{"compound": "HfZr3Se2S6", "space_group": "C2", "method": "PET-OMAD-S (machine-learned potential)", "remark": "doubtful: the cell and its end members may not have kept one structure", "excess enthalpy over a mechanical mixture of C222 HfZr₃S₈ and C222 HfZr₃Se₈ [meV/atom]": 10.97}
{"compound": "SnSSe", "space_group": "P3m1", "system": "sheet, 3-layer slab", "method": "HSEsol", "calculated lowest direct bandgap [eV]": 1.734}
{"compound": "L12 Zr₃Al", "method": "PET-OMAD-S (machine-learned potential)", "average volume per atom [Å^3/atom]": 20.3, "experiment": "volume = 21.18 Å³/atom (diffraction)"}
{"compound": "PdPtGe", "space_group": "P1", "system": "neutral Pt-on-Pd antisite (site 3 of 3), 27-atom cell", "method": "DFT-PBEsol", "electronic density of states near the Fermi level (within about 0.4 eV) [states/eV per atom]": 0.221}
{"compound": "ordered Ge₀.₅Si₀.₅O₂", "space_group": "Cmmm", "system": "(100)-oriented surface, 6.1 Å slab", "method": "DFT-PBE", "surface energy [J/m²]": 0.73}
{"compound": "diamond cubic Si", "space_group": "Fd-3m", "system": "(110) surface, 7.7 Å film, hydrogen-capped", "method": "optB88-vdW", "conduction band minimum below the vacuum level [eV]": 3.66}
{"compound": "W₂MoSi₆", "space_group": "C222", "method": "AM05", "remark": "doubtful: it includes the strain energy of another functional's geometry", "formation energy [eV/atom]": -0.51}
{"compound": "Sb₂STe₂", "space_group": "R3m", "system": "sheet, 2-layer slab", "method": "PBE+D3(BJ)", "remark": "doubtful", "ionization energy [eV]": 5.68}
{"compound": "In2Al3PAs4", "space_group": "Imm2", "system": "(010) surface, 4.1 Å film", "method": "DFT-PBE", "calculated electronic band gap [eV]": 1.71}
{"compound": "Ba₂HfZrO₆", "space_group": "P4/mmm", "system": "F-for-O substitution (next to 1 Hf and 1 Zr), 16.7% F-doped", "method": "DFT-PBEsol", "remark": "doubtful", "total spin magnetic moment of the cell [μB]": 0.336, "largest on-site spin moment [μB]": 0.082}
{"compound": "PtNiGeSi", "space_group": "Pmc2₁", "method": "DFT-PBEsol", "remark": "doubtful: it includes the strain energy of another functional's geometry", "formation energy [eV/atom]": -0.48}
{"compound": "Sc2PbSnO6", "space_group": "R3", "system": "neutral Sc vacancy (site 2 of 2), 30-atom cell, from the pure elements", "method": "MACE-MPA-0 (machine-learned potential)", "formation energy [eV]": 9.28}
{"compound": "Pb3GeSn2", "space_group": "Imm2", "method": "PBE+D3(BJ)", "remark": "doubtful: it includes the strain energy of another functional's geometry", "formation energy [eV/atom]": 0.26}
{"compound": "Re₂Cr", "space_group": "P3̄m1", "system": "(0001)-oriented surface, 6.6 Å slab", "method": "DFT-PBEsol", "remark": "doubtful", "calculated electronic band gap [eV]": 0.00}
{"compound": "WReSe₄", "space_group": "Cm", "system": "sheet, 2-layer slab", "method": "DFT-r2SCAN", "electronic density of states near the Fermi level (within about 0.2 eV) [states/eV per atom]": 0.383}
{"compound": "Zr₂NbMoN₄", "space_group": "Pmm2", "system": "neutral Mo-site vacancy, 32-atom supercell, referenced to the pure elements", "method": "DFT (LDA)", "formation energy [eV]": 0.80}
{"compound": "RuCuAl4", "space_group": "P4/mmm", "system": "Zn substituting for Al, 6.25% Zn", "method": "DFT-r2SCAN", "electronic density of states near the Fermi level (within about 0.4 eV) [states/eV per atom]": 0.340}
{"compound": "ZrS₂ (zirconium(IV) sulfide)", "space_group": "P2₁/c", "system": "(001)-oriented surface, 12.4 Å slab", "method": "AM05", "conduction band minimum below the vacuum level [eV]": 4.20}
{"compound": "Ge₂SnSiO₈", "space_group": "P1", "method": "SevenNet-0 (machine-learned potential)", "average volume per atom [Å^3/atom]": 18.0}
{"compound": "KBa₂AsBr₂", "space_group": "Amm2", "system": "Lu-for-Ba substitution, substitution level 1/8", "method": "PW91", "remark": "doubtful: the moment doesn't fit the electron count, so bands are partly filled on this k-mesh", "total spin magnetic moment of the cell [μB]": 0.751, "largest on-site spin moment [μB]": 0.309}
{"compound": "cristobalite silicon dioxide", "space_group": "P4₁2₁2", "system": "neutral O-site vacancy, supercell size: 24 atoms, chemical potential limit: O-rich", "method": "PBEsol+D3(BJ)", "remark": "doubtful: it includes the strain energy of another functional's geometry", "formation energy [eV]": 5.10}
{"compound": "SnSi₅", "space_group": "P3̄m1", "system": "P-for-Si substitution (site 3 of 5), 10% P-doped", "method": "DFT-PBEsol", "a [Å]": 3.976, "c-axis lattice parameter [Å]": 19.16, "⟨dNN⟩ (dopant site, 4-fold coordination) [Å]": 2.331, "relative change in volume per atom [%]": -1.018}
{"compound": "fluorite-type Al2Cu", "space_group": "Fm-3m", "system": "Sn substituting for Al, 1 in 16", "method": "PBEsol+SOC", "electronic density of states near the Fermi level (within about 0.4 eV) [states/eV per atom]": 0.277}
{"compound": "CoB (cobalt monoboride)", "space_group": "Pnma", "system": "Ni-for-Co substitution, substitution level 1/16", "method": "DFT-PBEsol", "substitution energy E_sub [eV]": 0.26}